Calculated properties

Crystal; Space group; System; Method; Remark; Result; expt.
MgIrGa intermetallic; I212121, No. 24; -; r2SCAN; -; energy above the convex hull 30 meV atom⁻¹; -
LiCa4B3N6; Im-3m; at 600 K; r2SCAN; -; "percentage share of four-phonon interactions in the scattering of heat-conducting phonons 17; percentage contribution of tunneling to thermal conductivity 22"; -
magnesium iridium platinum boride MgIrPtB; Amm2, No. 38; -; r2SCAN; -; "magnitude of CQ(B) 0.161 MHz; highest nuclear quadrupole resonance frequency of boron 0.081 MHz"; -
K2NiF4-type Ca2GeO4; I4/mmm; interstitial Ca, in the growth that favours it most; r2SCAN with HSE06 band edges; further charges may be stable; defect formation energy of the +2 charge state for EF at the valence band edge -1.17 eV; -
MgFeIrO6; P-31c; -; r2SCAN+U; -; "principal component of the electric field gradient at the iridium site 13.0 ×10²¹ V/m²; ηQ(Ir) 0.00; magnitude of CQ(Ir) 256 MHz; highest nuclear quadrupole resonance frequency of iridium 128 MHz"; -
CaMgPt2 intermetallic; Pmmm, No. 47; -; r2SCAN; -; "principal component of the electric field gradient at the platinum site -15.5 ×10²¹ V/m²; ηQ(Pt) 0.15"; -
Cs2IrBr2F4; I4/mmm, No. 139; -; r2SCAN+rVV10; -; "magnitude of CQ(Ir) 840 MHz; highest nuclear quadrupole resonance frequency of iridium 420 MHz"; -
cubic antiperovskite K3OI; -; O vacancy defect, at the defect's most favorable μ limit; r2SCAN+rVV10 with HSE06 band edges; further charges may be stable; "defect formation energy of the +2 charge state for EF at the valence band edge -1.71 eV; defect formation energy of the +1 charge state for EF at the valence band edge -1.01 eV; defect formation energy of the 0 charge state for EF at the valence band edge 1.14 eV"; -
magnesium mercury sulfide MgHg2S3; Imm2, No. 44; Gd dopant on a Hg site; r2SCAN+rVV10 with HSE06 band edges; 4f levels left out; "(+/0) thermodynamic transition level above the valence band edge 1.53 eV; (+/0) thermodynamic transition level below the conduction band edge 0.01 eV"; -
lithium iron tungsten oxide LiFeW2O8; C2/c, No. 15; -; r2SCAN+SOC; -; "orbital magnetic moment of iron with spins along [0.72 0.05 1] 0.015 μB; orbital magnetic moment of iron with spins along [−0.12 1 0.05] 0.014 μB"; -
TaCoPd intermetallic; Cmcm, No. 63; -; r2SCAN+SOC; -; m_orb(Ta) for M ∥ c -0.018 μB; -
Sc3IrGaAl2Ge2; Amm2, No. 38; iridium-193 Mössbauer spectra; r2SCAN; -; "electric quadrupole splitting at the iridium nucleus -0.73 mm/s; principal component of the electric field gradient at the iridium site -4.38 ×10²¹ V/m²; ηQ(Ir) 0.68"; -
Zr6BCl14; Cmce; -; r2SCAN; -; V/N 25 Å³ per atom; volume 24.75 Å³/atom (diffraction)
LaRhAu2; I4/mmm; 197Au Mössbauer spectrum; r2SCAN; -; "electric quadrupole splitting at the gold nucleus 1.44 mm/s; principal component of the electric field gradient at the gold site 13.6 ×10²¹ V/m²; ηQ(Au) 0.00"; -
Nb2CoAu; P4/mmm; -; r2SCAN; -; "principal component of the electric field gradient at the gold site -23.0 ×10²¹ V/m²; ηQ(Au) 0.00; magnitude of CQ(Au) 305 MHz; highest nuclear quadrupole resonance frequency of gold 152 MHz"; -
ScAu4 intermetallic; I4/m, No. 87; -; r2SCAN; -; "magnitude of CQ(Au) 101 MHz; highest nuclear quadrupole resonance frequency of gold 52.6 MHz"; -
lanthanum iron aluminum germanide La2FeAl4Ge2; I4/mmm, No. 139; -; r2SCAN+SOC; -; "magnetic anisotropy constant K -0.11 MJ/m³; anisotropy energy E_ani -0.13 meV per magnetic atom"; -
PdIrTe6; R-3; -; r2SCAN+rVV10; -; "principal component of the electric field gradient at the iridium site -3.33 ×10²¹ V/m²; ηQ(Ir) 0.00"; -
SrPo(100) covered by ErSb(100); -; -; r2SCAN+rVV10 with HSE06 band edges; "this method failed a lab check: a barrier's change between two metals on one substrate; 4f levels left out"; Schottky barrier height for holes 0.14 eV; -
RbRhTeO6; P312, No. 149; -; r2SCAN shifted to the HSE06 gap; -; direct contribution to the absorption coefficient at 589 nm 8.0 per μm; -
potassium copper nickel fluoride K2CuNiF6; P4/mbm, No. 127; -; r2SCAN+U; -; "energy above the convex hull 2 meV atom⁻¹; density ρ 4.00 g/cm³"; -
Sr3IrZn2 intermetallic; Pnma, No. 62; iridium-193 Mössbauer spectra; r2SCAN; -; "electric quadrupole splitting at the iridium nucleus 1.87 mm/s; principal component of the electric field gradient at the iridium site 12.0 ×10²¹ V/m²; ηQ(Ir) 0.23"; -
yttrium magnesium titanium sulfide YMg2Ti3S8; R-3m, No. 166; -; r2SCAN shifted to the HSE06 gap; -; RI at 589 nm 2.14; -
melt-quenched amorphous Se0.51Sb0.37S0.12; -; -; r2SCAN with HSE06's shift; -; "calculated Tauc bandgap Eg 1.525 eV; refractive index at a wavelength of 1550 nm 3.041"; -